Calculated properties

[r²SCAN] monoclinic SrB₂Se₄ in No. 9: shear modulus of elasticity = 16.1 GPa, elastic modulus = 41.2 GPa, Poisson ratio = 0.28, crystallographic density Dx = 4.27 g/cm3, bulk modulus B = 29.6 GPa, universal anisotropy = 1.2
[r²SCAN] ScCu4P2 in P42/mnm: shear modulus of elasticity = 62.0 GPa, elastic modulus = 162 GPa, Poisson ratio = 0.31, crystallographic density Dx = 6.47 g/cm3, bulk modulus B = 140 GPa, universal anisotropy = 0.05
[r²SCAN] tetragonal LaSc₄Ag₅ in No. 123: shear modulus of elasticity = 31.0 GPa, elastic modulus = 82.4 GPa, Poisson ratio = 0.33, crystallographic density Dx = 6.72 g/cm3, bulk modulus B = 80.0 GPa, universal anisotropy = 0.61
[r²SCAN] tetragonal MnZn₂ in No. 141: shear modulus of elasticity = 50.2 GPa, elastic modulus = 127 GPa, Poisson ratio = 0.26, crystallographic density Dx = 7.39 g/cm3, bulk modulus B = 87.2 GPa, universal anisotropy = 1.4
[r²SCAN] tetragonal Ti₃TaCo₂ in No. 123: shear modulus of elasticity = 73.2 GPa, elastic modulus = 190 GPa, Poisson ratio = 0.30, crystallographic density Dx = 8.30 g/cm3, bulk modulus B = 159 GPa, universal anisotropy = 0.47
[r²SCAN] tetragonal Y₅InSn₂ in No. 140: shear modulus of elasticity = 37.9 GPa, elastic modulus = 93.3 GPa, Poisson ratio = 0.23, crystallographic density Dx = 5.70 g/cm3, bulk modulus B = 57.2 GPa, universal anisotropy = 0.77
[r²SCAN] monoclinic SnSiO₃ in No. 13: shear modulus of elasticity = 33.6 GPa, elastic modulus = 80.6 GPa, Poisson ratio = 0.20, crystallographic density Dx = 4.35 g/cm3, bulk modulus B = 43.0 GPa, universal anisotropy = 0.42
[r²SCAN] LaSc2MgCu4 in R-3m: shear modulus of elasticity = 29.5 GPa, elastic modulus = 76.4 GPa, Poisson ratio = 0.30, crystallographic density Dx = 5.52 g/cm3, bulk modulus B = 59.7 GPa, universal anisotropy = 0.33
[r²SCAN] Sr3CaRu2O9 in P21/c: shear modulus of elasticity = 66.8 GPa, elastic modulus = 173 GPa, Poisson ratio = 0.29, crystallographic density Dx = 5.48 g/cm3, bulk modulus B = 138 GPa, universal anisotropy = 0.20
[r2SCAN+U] tetragonal MnRuO₄ in No. 109: shear modulus of elasticity = 105 GPa, elastic modulus = 268 GPa, Poisson ratio = 0.28, crystallographic density Dx = 6.06 g/cm3, bulk modulus B = 197 GPa, universal anisotropy = 2.0
[r²SCAN] orthorhombic PdPtS₂ in No. 53: shear modulus of elasticity = 28.5 GPa, elastic modulus = 79.6 GPa, Poisson ratio = 0.39, crystallographic density Dx = 8.09 g/cm3, bulk modulus B = 117 GPa, universal anisotropy = 3.2
[r2SCAN+U] Co3V2O8 in Cmc21: shear modulus of elasticity = 59.9 GPa, elastic modulus = 156 GPa, Poisson ratio = 0.30, crystallographic density Dx = 4.69 g/cm3, bulk modulus B = 131 GPa, universal anisotropy = 0.04 [measured: Co3V2O8 (Cmce): bulk modulus = 122 GPa (powder, high-pressure X-ray diffraction to 9.3 GPa); Co3V2O8 (orthorhombic, Cmce): density = 4.7 g/cm³]
[r²SCAN] tetragonal ScPd₇Te₂ in No. 139: shear modulus of elasticity = 30.2 GPa, elastic modulus = 84.1 GPa, Poisson ratio = 0.39, crystallographic density Dx = 9.55 g/cm3, bulk modulus B = 129 GPa, universal anisotropy = 3.3
[r²SCAN] orthorhombic Hf₃In₅ in No. 65: shear modulus of elasticity = 49.2 GPa, elastic modulus = 126 GPa, Poisson ratio = 0.28, crystallographic density Dx = 10.6 g/cm3, bulk modulus B = 94.8 GPa, universal anisotropy = 0.35
[r²SCAN] La2Sc2O in P4/mmm: shear modulus of elasticity = 45.8 GPa, elastic modulus = 110 GPa, Poisson ratio = 0.20, crystallographic density Dx = 5.27 g/cm3, bulk modulus B = 57.7 GPa, universal anisotropy = 0.35
[r²SCAN] FeNi5Al6 in Cmmm: shear modulus of elasticity = 92.6 GPa, elastic modulus = 235 GPa, Poisson ratio = 0.27, crystallographic density Dx = 6.00 g/cm3, bulk modulus B = 171 GPa, universal anisotropy = 1.2
[r²SCAN] TbB6 in Pm-3m: shear modulus of elasticity = 92.0 GPa, elastic modulus = 236 GPa, Poisson ratio = 0.28, crystallographic density Dx = 5.44 g/cm3, bulk modulus B = 182 GPa, universal anisotropy = 4.0 [measured: density = 5.36 g/cm³ (X-ray), bulk modulus = 205 GPa (single crystal, 200 K, ultrasonic)]
[r2SCAN+rVV10] orthorhombic SrGaBi in No. 62: shear modulus of elasticity = 16.7 GPa, elastic modulus = 43.2 GPa, Poisson ratio = 0.29, crystallographic density Dx = 6.40 g/cm3, bulk modulus B = 34.9 GPa, universal anisotropy = 0.79
[r2SCAN+rVV10] orthorhombic Ba₂ScP₂ in No. 72: shear modulus of elasticity = 18.4 GPa, elastic modulus = 48.9 GPa, Poisson ratio = 0.32, crystallographic density Dx = 4.21 g/cm3, bulk modulus B = 46.2 GPa, universal anisotropy = 0.47
[r²SCAN] tetragonal Mg₅CuAg₄ in No. 123: shear modulus of elasticity = 33.9 GPa, elastic modulus = 87.9 GPa, Poisson ratio = 0.30, crystallographic density Dx = 5.87 g/cm3, bulk modulus B = 72.2 GPa, universal anisotropy = 2.4
[r²SCAN] Bi2O3(SeO4) in P1: shear modulus of elasticity = 25.8 GPa, elastic modulus = 65.7 GPa, Poisson ratio = 0.28, crystallographic density Dx = 6.94 g/cm3, bulk modulus B = 47.9 GPa, universal anisotropy = 0.57
[r2SCAN+rVV10] triclinic C₁₆H₁₂NiO₁₂ in No. 2: shear modulus of elasticity = 14.9 GPa, elastic modulus = 38.6 GPa, Poisson ratio = 0.30, crystallographic density Dx = 2.08 g/cm3, bulk modulus B = 21.7 GPa, universal anisotropy = 17
[r2SCAN+U] triclinic CrTi₅(PO₄)₆ in No. 1: shear modulus of elasticity = 50.5 GPa, elastic modulus = 136 GPa, Poisson ratio = 0.35, crystallographic density Dx = 3.25 g/cm3, bulk modulus B = 148 GPa, universal anisotropy = 0.33
[r²SCAN] Fe2NiAl4 in I4/mmm: shear modulus of elasticity = 82.3 GPa, elastic modulus = 202 GPa, Poisson ratio = 0.23, crystallographic density Dx = 4.88 g/cm3, bulk modulus B = 124 GPa, universal anisotropy = 0.55